DFT results

* MoSeTe [P63mc], +1.5% biaxial strain in the (0001) plane: GW (G0W0@PBE) calculated bandgap energy 0.91 eV
* ZnSnSb2 [P-4m2]: PBE calculated bandgap energy 0.00 eV [measured: ZnSnSb2 (I-42d): band gap = 0.4 eV]
* niningerite (MgS): B3LYP calculated bandgap energy 4.16 eV
* Pt3PdSi4 [Pm], +2.4% biaxial strain in the (100) plane, other dimensions held: PBE calculated bandgap energy 0.00 eV
* Ga2In2AsSb3 [Pm]: LDA calculated bandgap energy 0.00 eV
* zinc-blende GaN [F-43m], -2.4% biaxial strain in the (110) plane: GLLB-SC calculated bandgap energy 3.12 eV [measured: unstrained GaN (cubic, F-43m): band gap = 3.3 eV]
* ordered Ga0.5Al0.5Sb [R3m], -3% biaxial strain in the (0001) plane, other dimensions held: HSE06@PBE calculated bandgap energy 1.09 eV
* HfTiO4 [P-4m2]: GW (G0W0@PBE) calculated bandgap energy 3.95 eV [measured: HfTiO4 (orthorhombic, Pbcn): optical gap = 3.42 eV (film, annealed, indirect allowed transition, XPS Hf:Ti 0.38:0.62, optical absorption)]
* InSbSe3 [R3m], +0.75% biaxial strain in the (0001) plane: mBJ calculated bandgap energy 0.84 eV [measured: unstrained InSbSe3 (α, orthorhombic): band gap = 1.1 eV]
* ordered InAs0.5Sb0.5 [P-4m2], +2% biaxial strain in the (001) plane: PBE+D3 calculated bandgap energy 0.00 eV [measured: InAs0.5Sb0.5 (alloy, zinc blende, F-43m): band gap = 0.11 eV (film, 5 K, magneto-infrared transmission)]
* zinc-blende ZnO, +1.5% biaxial strain in the (111) plane: GW (G0W0@PBE) calculated bandgap energy 1.57 eV [measured: unstrained ZnO (zinc blende, F-43m): band gap = 3.27 eV]
* La2Ag2Ti3O10 [I4/mmm], at 2.5 GPa: LDA calculated bandgap energy 1.23 eV
* Li4SnSiP4 [Amm2]: SCAN calculated bandgap energy 0.00 eV
* 2H-CuAlO2 [P63/mmc]: GW (G0W0@PBEsol) calculated bandgap energy 3.00 eV
* NbWO4 [Pmn21], +1.2% biaxial strain in the (001) plane: PBEsol calculated bandgap energy 0.00 eV
* AgHg2InSe4 [Cm]: HSE06 (remark: doubtful: the step to a band edge, which was taken from another method's bands, may not hold here) calculated bandgap energy 0.00 eV
* AgBiS2 [R-3m], +1.2% uniaxial strain along [11-20]: HSE06@PBE calculated bandgap energy 0.97 eV [measured: unstrained AgBiS2 (phase not stated): band gap = 0.9 eV (reflectivity)]
* AlN: GW (G0W0@PBE) calculated bandgap energy 5.64 eV [measured: band gap = 6.2 eV (wurtzite, 300 K, direct)]
* Ru2CuNi [Pmmm], +1.5% biaxial strain in the (001) plane: PBE calculated bandgap energy 0.00 eV
* PbHfCl6 [Pmma]: r²SCAN calculated bandgap energy 0.00 eV
* Cs3Rb2Br2I3 [I4/mmm], +2.4% uniaxial strain along [001], other dimensions held: RPBE calculated bandgap energy 4.05 eV
* BaAlPO3F2 [P-62c]: PBEsol calculated bandgap energy 0.48 eV
* Sc2GeSiO7 [Cm]: PBEsol calculated bandgap energy 4.50 eV
* FeCoPtNi [P2/m]: PBE calculated bandgap energy 0.00 eV
* In2GeSiO7 [Cm], -1.5% biaxial strain in the (001) plane: HSE06@PBE calculated bandgap energy 4.30 eV
* Zr2TaCo2Si3 [Cmc2_1], +1.6% biaxial strain in the (001) plane, other dimensions held: r²SCAN calculated bandgap energy 0.00 eV
* HfZr3S7Se [P3m1], at 4.5 GPa: HSE06@PBE calculated bandgap energy 0.95 eV
* BaSrTi2O6 [Pm]: HSEsol calculated bandgap energy 3.36 eV [measured: Ba0.5Sr0.5TiO3 (alloy, Pm-3m): optical gap = 3.05 eV (film, spin-coated at 5500 rpm on Si(100), annealed 850 C, reflectance Tauc plot)]
* WNb2VO8 [Pm]: r²SCAN calculated bandgap energy 0.00 eV
* ordered Sn0.4Si0.6 [Cm], +2% biaxial strain in the (001) plane: PBE0@PBE (remark: doubtful: the step to a band edge, which was taken from another method's bands, may not hold here) calculated bandgap energy 1.17 eV
* ScLuTa2O8 [P2]: HSE06 calculated bandgap energy 5.78 eV
* LaYGa2O6 [I-42m]: PBEsol calculated bandgap energy 3.63 eV